Calculated properties

crystal	symmetry	system	functional	result	experiment
SnGeSi	P3m1	Sb substituting for Sn (next to 4 Si), 1 in 8	r2SCAN	density of states within about 0.4 eV of the Fermi energy 0.202 states/eV per atom	-
Hf3CoRu2B3	Amm2	-	SevenNet-0 (machine-learned potential)	E_f -0.72 eV/atom	-
MgFe2O3	I4/mmm	-	LDA	net spin moment 1.33 μB per atom	-
tetradymite-type Sb2SeTe2	-	-	PBE+D3(BJ)	volume per atom 29.6 Å³ per atom	volume = 30.32 Å³/atom (302 K, diffraction)